compound	symmetry	system	experiment	method	remark	result
Cd2SeTe	R3m	-	-	LDA (VWN)	doubtful: it includes the strain energy of another functional's geometry	relative energy E_rel (reference: P3m1 structure) -2.32 meV per atom
MnFeCo	P3m1	+2.4% uniaxial strain along [11-20]	-	vdW-DF-cx	doubtful	density of electronic states g(E) within roughly 0.2 eV on either side of the Fermi level 1.415 states/eV per atom; mean Fermi speed 2.851 10⁵ m/s; spin polarization near the Fermi level -4.70 %; maximum site-projected spin moment 0.796 Bohr magnetons
ZrMoO4F2	Pmmm	-	-	RPBE	-	density of electronic states g(E) within roughly 0.2 eV on either side of the Fermi level 0.245 states/eV per atom
HfZrSiGeO8	I-4m2	uniaxial [110] strain of +1.5%	-	PBE	-	unit cell dimension a 6.724 angstrom; unit-cell parameter c 6.149 angstrom; density ρ 5.955 g cm⁻³; mean distance to the closest neighbouring atom 1.777 angstrom; shortest O nearest-neighbour distance 1.650 angstrom; longest O bond length in the first coordination shell 1.755 angstrom
NaGdO2	I41/amd	+3% biaxial strain in the (001) plane	-	r2SCAN0	-	magnetic moment per atom 1.8 Bohr magnetons per atom
Co3NiGeSi3	R3	-	-	PET-OMat-S (machine-learned potential)	without LO-TO splitting	highest-frequency Γ mode without LO–TO splitting 405 cm^-1
In5AlN6	Cm	-	-	GLLB-SC	-	calculated VBM–CBM gap 0.9 eV
ZrNb5N6	R32	-	-	r²SCAN	-	calculated VBM–CBM gap 0.0 eV
Ge3N4	I-43d	-	-	PBE	doubtful: it includes the strain energy of another functional's geometry	relative energy E_rel (reference: P31c structure) 63.65 meV per atom
ZnSnCl6	R-3	-	-	PBE	-	modulus of rigidity (Hill average) 14.00 GPa; E_VRH 35.12 GPa; single-crystal elastic constant C11 36.16 GPa; single-crystal elastic constant C12 9.68 GPa; single-crystal elastic constant C13 18.46 GPa
ScNbO4	Cmmm	-	-	PBE	-	V/N 12 A^3/atom
ordered In0.5Al1.5O3	Pm	-	-	MACE-MPA-0 (machine-learned potential)	without LO-TO splitting	highest-frequency Γ mode without LO–TO splitting 904 cm^-1
ordered Ge0.75Si0.25O2	Cmmm	-	-	PET-OMAD-S (machine-learned potential)	-	V/N 9 A^3/atom
MgPb	P4/mmm	+3.6% equibiaxial strain in (001)	-	PBE+D3(BJ)	-	V/N 25 A^3/atom
NaLaZr2O6	Amm2	-	-	MACE-MPA-0 (machine-learned potential)	without LO-TO splitting	highest-frequency Γ mode without LO–TO splitting 775 cm^-1
TaTe2	-	sheet	-	MACE-MPA-0 (machine-learned potential)	without LO-TO splitting	highest-frequency Γ mode without LO–TO splitting 186 cm^-1
Zr2TaTiSe8	-	two-dimensional structure	-	GFN1-xTB (tight binding)	-	density of electronic states g(E) within roughly 0.2 eV on either side of the Fermi level 0.800 states/eV per atom
LiTaO3	P4/mbm	-	LiTaO3 (rhombohedral, R3c): formation enthalpy = -1416 kJ/mol, or -2.935 eV/atom (powder, 298 K, oxide melt solution calorimetry with thermochemical cycle)	WC	doubtful: it includes the strain energy of another functional's geometry	ΔHf -2.8 eV/atom
SnTi2O6	C2	+0.5% equibiaxial strain in (001)	-	PBEsol	-	E_strained − E_unstrained 0.072 meV per atom; average in-plane stress (tensile positive) 0.098 GPa
ordered W0.25Mo0.75N	P-6m2	-	-	PET-OMAD-S (machine-learned potential)	-	single-crystal elastic constant C44 223.6 GPa
ordered Ge0.25Si0.75	P3m1	+2% equibiaxial strain in (10-10)	Ge0.25Si0.75 (diamond-type random alloy, Fd-3m): highest zone-centre phonon = 502 cm⁻¹ (film, 300 K, Raman scattering)	PBEsol	without LO-TO splitting	highest-frequency Γ mode without LO–TO splitting 477 cm^-1
Fe3Co2Ni	P4/mmm	-	-	PBE	-	magnetic moment per atom 2.1 Bohr magnetons per atom
TiRuIr2O8	Pmmm	-1% equibiaxial strain in (001)	-	PBE	-	longest Ru bond length in the first coordination shell 1.993 angstrom; strain perpendicular to the (001) plane 0.531 %
ordered Ga0.75Al0.25N	P3m1	-1.2% equibiaxial strain in (10-10)	-	PBEsol	-	E_strained − E_unstrained 4.065 meV per atom; average in-plane stress (tensile positive) -4.805 GPa